Calculated properties

At the r2SCAN+D3(BJ) level, Hf3O8Zr (Pm) (remark: doubtful: it includes the strain energy of another functional's geometry) shows a formation energy of -3.73 eV/atom.
At the HSE06 hybrid DFT level, AgTl3P2Se2 (P-4m2) (on the lattice of AgIn3P2Se2) (remark: doubtful: the run may have ended in a false, metastable or unconverged electronic or spin state) shows a theoretical lowest direct bandgap of 0.161 eV.
At the HSE06 hybrid DFT level, AlAuS2 (C2) (remark: doubtful: it includes the strain energy of another functional's geometry) shows a formation energy of -0.74 eV/atom.
At the GGA-PBEsol level, Cu2NiO4Si (P2/m) (uniaxially strained by -1.6% along [001]) (remark: without LO-TO splitting) shows a maximum zone-center phonon frequency (no LO-TO splitting) of 787 cm^-1.
At the HISS level, Ag3PS4 (Pmn21) (+1.5% biaxial strain in the (001) plane) shows a theoretical lowest direct bandgap of 2.803 eV, an E(ε) − E(0) of 2.351 meV atom⁻¹ and a mean in-plane normal stress in the tension-positive convention of 1.139 GPa. In experiments on unstrained Ag3PS4 (Pmn21), the band gap is 2.43 eV (powder, diffuse reflectance).
According to GW (G0W0 from r2SCAN), Ca2S5SeZn4 (P3m1) has a theoretical lowest direct bandgap of 2.769 eV.
At the GGA-PBEsol level, Sr4MgCdP2As2 (Pm) shows a bulk modulus B of 44 GPa.
According to GGA-PBEsol, AgGaSc (P-6m2) has a unit cell dimension a of 4.443 Å, a unit-cell edge length c of 3.140 Å, a mass per unit volume of 6.886 g/cm³ and a mean NN distance of 2.712 Å.
At the GGA-PBEsol level, Au2V (I4/mmm) (remark: not the ground state) shows a theoretical E_g of 0.00 eV.
At the GFN1-xTB (tight binding) level, Al4P3Sb (Amm2) (uniaxially strained by -2.4% along [100]) shows an average volume per atom of 21.8 Å3/atom.
According to r2SCAN meta-GGA, CsInS2 (I-4m2) has a formation energy of -1.14 eV/atom.
According to GGA-PBEsol, CrSn2 (I4/mmm) (remark: without LO-TO splitting) has a maximum zone-center phonon frequency (no LO-TO splitting) of 220 cm^-1.
According to GGA-PBEsol, MoO12W3 (P4) (remark: doubtful) has an electron effective mass m* of 0.24 m_e.
According to HSE06 hybrid DFT, BGaP4Sc2 (Pm) has a theoretical E_g of 0.00 eV.
According to r2SCAN meta-GGA, Ag2AlGaSSe3 (P1) has a mass per unit volume of 5.074 g/cm³, a mean NN distance of 2.388 Å, a unit cell dimension a of 5.884 Å, a cell parameter along the b axis of 6.000 Å, a unit-cell edge length c of 6.820 Å and a mean Al-site bond distance (CN = 4) of 2.365 Å.
According to r2SCAN meta-GGA, Nb3Cr (Immm) has a DOS near E_F (about ±0.2 eV) of 1.030 states/eV per atom and a Fermi velocity averaged over the Fermi surface of 4.137 10⁵ m/s.
At the PET-OMAD-S (machine-learned potential) level, LiSnAs (R-3m) shows an average volume per atom of 21.8 Å3/atom.
According to optB86b-vdW, gold (Fm-3m) (uniaxially strained by -0.75% along [111]) has a DOS near E_F (about ±0.2 eV) of 0.287 states/eV per atom, a Fermi velocity averaged over the Fermi surface of 13.38 10⁵ m/s, a free-carrier plasma energy averaged over all directions of 8.889 eV, a Drude plasma frequency for light polarized in the basal plane of 8.890 eV, an unscreened plasma frequency along c of 8.886 eV and an orientationally averaged ρλ figure of merit of 8.452 10⁻¹⁶ Ω m². Measurements on unstrained Au (Fm-3m) find a plasma energy of 9 eV (Drude, interband term separate) and a plasma energy of 9.03 eV (Drude fit by eye to infrared optical constants).
According to GGA-PBEsol, Cd5Cu (Pmmm) (lattice parameters set to Ag5Cu values) has a resistivity ρ at 300 K of 4.0 μΩ-cm.
According to GGA-PBEsol, BaHLiS (P4/nmm) has an elastic stiffness constant C13 of 0.50 GPa, an elastic stiffness constant C33 of 70.03 GPa, an elastic stiffness constant C44 of 6.62 GPa and a polycrystalline Poisson's ratio ν (Hill average) of 0.286.
According to HSE06 hybrid DFT, HfOsCoGa (F-43m) has a bulk modulus B of 218 GPa.
At the RPA@r2SCAN level, As2BIn2N (P3m1) shows a formation energy of 0.04 eV/atom.
At the HSE12 level, AgCo2BO4 (I-42m) (remark: not the ground state) shows a theoretical E_g of 2.74 eV.
At the r2SCAN+rVV10 level, MoNbSeTe3 (P3m1) (-1.5% (0001) biaxial strain) (remark: doubtful: two programs disagree under rVV10) shows a net magnetization of 0.14 μB/atom.
At the SevenNet-0 (machine-learned potential) level, AsPdSb (Pmn2_1) (-0.8% (001) biaxial strain) (remark: doubtful: it relaxed to a cell whose proportions differ from the given one's by over 8%) shows an average volume per atom of 21.7 Å3/atom.
According to M05, Cd3Se2Te (Pmm2) has a theoretical lowest direct bandgap of 2.394 eV.
According to LAK, B4YZr (P6/mmm) has a theoretical E_g of 0.00 eV.
According to GGA-PBEsol, GeSb2SiTi2 (P-4m2) has a DOS near E_F (about ±0.2 eV) of 0.447 states/eV per atom, a Voigt–Reuss–Hill shear modulus of 94.83 GPa, a Young's modulus (Voigt–Reuss–Hill average) of 223.6 GPa, an elastic stiffness constant C11 of 216.1 GPa, an elastic stiffness constant C12 of 77.20 GPa and an elastic stiffness constant C13 of 56.61 GPa.
According to SevenNet-l3i5 (machine-learned potential), B2CNiRhY (I-4m2) has a bulk modulus B of 187 GPa.
At the r2SCAN meta-GGA level, Ge2O3 (P21/c) shows an average volume per atom of 10.9 Å3/atom.
At the rSCAN level, Na2SiTe4Zn (I-4) (remark: doubtful: it includes the strain energy of another functional's geometry) shows a formation energy of -0.61 eV/atom.
At the HSE06 hybrid DFT level, CsRb2TaSe4 (I-42m) shows a theoretical E_g of 2.94 eV.